## LiBi4Nb3O14 (C2/c)
HSE06 with spin-orbit coupling results
HSE06 band gap including spin-orbit coupling: 3.76 eV
valence-band-edge spin splitting calculated with HSE06: 0.000 meV
linear-in-k spin-splitting parameter of the valence band edge from HSE06: 0.00 eV Å
Rashba character of the spin texture around the valence band maximum in HSE06: 0.00 %
HSE06 spin-splitting energy ΔE at the CBM: 0.000 meV
coefficient of the k-linear term in the conduction-band-edge spin splitting calculated with HSE06: 0.00 eV Å
measured: band gap 3.0 eV (UV-visible spectra)